TiNb7Ga24 (P4/mmm) / DFT-r2SCAN / ΔE_f: -0.36 eV/atom
vanadium sulfide (V5S4) (No. 87) / DFT (LDA) / atomic volume: 13.2 Å^3/atom; vs experimental value: volume = 14.47 Å³/atom (diffraction)
scheelite-type calcium molybdate (No. 88) / DFT-r2SCAN / shear elastic modulus: 41 GPa / E: 105 GPa; vs experimental value: shear modulus = 40 GPa (tetragonal, single crystal, 298 K, Hill average of single-crystal constants, adiabatic, ultrasonic pulse), Young's modulus = 103 GPa
barium dysprosium nickel oxide (BaDy2NiO5) (No. 71) / r2SCAN+U (remark: 4f moments left out) / site magnetic moment (max.): 1.60 Bohr magnetons / J_s: 0.00 T / lowest energy among non-FM spin configurations, referenced to FM: -58 meV per magnetic atom
B1 lanthanum monoselenide / DFT-r2SCAN / incompressibility: 73 GPa; vs experimental value: bulk modulus = 74 GPa
intermetallic Gd2NiRh (No. 26) / DFT-r2SCAN / atomic volume: 21.0 Å^3/atom
Nb5S8 (P312) / r2SCAN+rVV10 / ΔE_f: -1.33 eV/atom
Sc7W12ReO48 (P1) / DFT-r2SCAN (remark: the magnetic order is undecided) / site magnetic moment (max.): 0.92 Bohr magnetons / J_s: 0.02 T / lowest energy among non-FM spin configurations, referenced to FM: 0.0 meV per magnetic atom
tetragonal strontium nickel molybdate, ion: Cu, by: interstitial, directions: 1 / r2SCAN+U (on a learned potential's structures, which DFT didn't relax again where its forces were small, with any size correction from that potential's own relaxations) (remark: here with no correction for the supercell's size) / interstitial Cu migration barrier along the lowest-energy path: 0.66 eV
zinc-blende Ge0.5Si0.5, point defect Na_i / DFT-r2SCAN / ΔV on adding one Na atom: 13.6 Å³ / difference in total cell magnetic moment (with minus without one interstitial Na atom): 0.00 Bohr magnetons
CdInPSe (R3m), (01-15) surface / r2SCAN+rVV10 (remark: may be polar) / γ_surf: 0.85 J m⁻²
Sc5GeTe4 (No. 87) / DFT-r2SCAN / incompressibility: 65 GPa
In2GeSe4 (C2/m), Cl on Se's site / a hydrogen-like model (on r2SCAN+rVV10's band mass) (remark: a hydrogen-like estimate) / deepest defect transition level measured from the nearer of the VBM and CBM (HSE06): 0.00 eV / Cl donor level below the conduction band minimum (HSE06): 0.00 eV
Cu6NbO8 (I422) / DFT-r2SCAN / ρ: 5.25 g/cm3 / decomposition energy ΔE_d (compound minus competing phases): 122 meV/atom / cohesion energy: 4.62 eV/atom / density of states at the Fermi energy: 0.32 per eV per atom
(001) intermetallic GdHfRh2 surface (No. 123) / DFT-r2SCAN / γ_surf: 1.34 J m⁻²
intermetallic NaYAu2 (No. 225), nonmagnetic calculation / DFT-r2SCAN / ΔE_f: -0.64 eV/atom